Calculated properties

orthorhombic Zr2TaNbN4 (Pmm2), under biaxial strain of +1% in the (001) plane / r2SCAN / distance from nitrogen to the furthest atom in its first coordination sphere: 2.306 Å / lattice strain perpendicular to the (001) planes: -0.581 %
orthorhombic ordered W0.75Mo0.25O3 (Pmm2) / WC / calculated energy band gap: 0.18 eV
rhombohedral LiGaSe2 (R3m), +3.6% [1-100]/[0001] shear strain / PBE (remark: without LO-TO splitting) / ω_max(Γ): 408 cm^-1
tetragonal Pb2SnNbO6 (P4/mmm), at p = 5 GPa / PET-OMat-S (machine-learned potential) / mean atomic volume: 13.7 Å3/atom
LuGaAl2O6 (R3) / SCAN / electron effective mass: 0.38 m₀
tetragonal K2PdCl4 (P4/mmm), ε_biax = +1.5% in the (001) plane, all other strains zero / PET-OMAD-S+D3(BJ) (machine-learned potential) / energy relative to the unstrained structure: 1.565 meV atom⁻¹ / mean in-plane normal stress in the tension-positive convention: 0.602 GPa
niningerite (MgS) / PBEsol / mean atomic volume: 17.4 Å3/atom [expt.: volume = 17.61 Å³/atom (diffraction)]
tetragonal WNi (P4/mmm), ε_biax = +1.6% in the (001) plane, all other strains zero / CHGNet 0.3.0 (machine-learned potential) (remark: without LO-TO splitting) / ω_max(Γ): 189 cm^-1
orthorhombic Na3In3P2 (Pmmm) / PW91 / density of electronic states g(E) within roughly 0.2 eV on either side of the Fermi level: 0.473 states/eV per atom
zinc-blende CuCl (F-43m) / MACE-MPA-0 (machine-learned potential) / E_f: -0.48 eV per atom [expt.: formation enthalpy = -32.6 kcal/mol (298 K)]
orthorhombic CrFeBAs (Pmn2_1), same cell size and shape as CrFeBP / PBE / calculated energy band gap: 0.00 eV
A15 Cr3Si / r2SCAN / mean atomic volume: 11.2 Å3/atom [expt.: volume = 11.81 Å³/atom (diffraction)]
trigonal Al3SbAs2 (P3m1), +6.75% [11-20]/[1-100] shear strain / LDA / energy relative to the unstrained structure: 14.43 meV atom⁻¹ / τ: 2.817 GPa
rhombohedral LiSbF6 (R-3) / PBEsol / static εr: 5.1
rhombohedral BiSb3Se2Te4 (R3m), under biaxial strain of -1.5% in the (0001) plane / PBE+D3(BJ) / energy relative to the unstrained structure: 3.420 meV atom⁻¹ / mean in-plane normal stress in the tension-positive convention: -1.212 GPa
SrIr2 (Fd-3m) / RPBE / frequency of the lowest Γ-point optical mode (negative values denote imaginary frequencies): -58.71 cm^-1
rhombohedral Pb5SSe2Te2 (R3m) / PET-OMat-S (machine-learned potential) (remark: without LO-TO splitting) / ω_max(Γ): 188 cm^-1
GaB4N4P (R3m) / PBE / crystal density: 4.045 g/cm3 / avg. NN distance rNN: 1.637 Å / lattice constant a: 2.841 Å / c lattice constant: 35.23 Å / average nearest-neighbor distance at the 4-coordinate Ga site: 1.874 Å
ZrC (P63mc), -3% biaxial strain in the (0001) plane, other dimensions held / PBEsol / avg. NN distance rNN: 2.131 Å / shortest C–neighbor distance in the first coordination shell: 2.117 Å / distance from carbon to the furthest atom in its first coordination sphere: 2.168 Å
cubic CaF2 (Fm-3m), same cell size and shape as CdF2 / PBEsol / calculated energy band gap: 6.98 eV [expt.: unstrained CaF2 (fluorite, Fm-3m): band gap = 12.11 eV (298 K)]
monoclinic Sr2ZrRuO6 (C2/m) / SevenNet-0 (machine-learned potential) / G_Hill: 50.83 GPa / Young's modulus E in the Hill approximation: 137.4 GPa
trigonal ScYAl2O6 (P-3m1), under biaxial strain of +0.8% in the (11-20) plane / PBEsol / mean atomic volume: 11.1 Å3/atom
rhombohedral RbLuS2 (R-3m) / PBE / frequency of the lowest Γ-point optical mode (negative values denote imaginary frequencies): 67.10 cm^-1 / mean electronic dielectric constant ε∞: 4.885 / isotropically averaged refractive index n(λ → ∞): 2.210 / ne − no: -0.239
monoclinic ordered Ta1.5Nb0.5O5 (Pm) / SevenNet-l3i5 (machine-learned potential) / mean atomic volume: 17.9 Å3/atom
Ag6O2ClBr (P4/mmm) / PBE+D3(BJ) (remark: doubtful: it includes the strain energy of another functional's geometry) / E_f: -0.10 eV per atom
NaInTe2 (I4/mcm) / r2SCAN / frequency of the lowest Γ-point optical mode (negative values denote imaginary frequencies): 34.68 cm^-1
orthorhombic Ti3GeO8 (Cmmm) / PBEsol (remark: without LO-TO splitting) / ω_max(Γ): 796 cm^-1
HfTi2VS8 (Pmmm) / r2SCAN (remark: doubtful: the average over energy may be far from the value at the Fermi level itself, and can even change the other way) / density of electronic states g(E) within roughly 0.4 eV on either side of the Fermi level: 0.285 states/eV per atom / spin polarization near the Fermi level: 68.38 %
BiVTe4 (C2/m) / PBEsol / E_f: -0.10 eV per atom
orthorhombic ordered Ge0.5Si0.5O2 (Cmmm), at p = 6 GPa / mBJ / calculated Eg^dir: 5.131 eV
tetragonal InGa2B2As5 (I-4m2) / LAK / mean atomic volume: 20.7 Å3/atom
La2LuTaO7 (Cmmm) / HSE06 / calculated energy band gap: 4.41 eV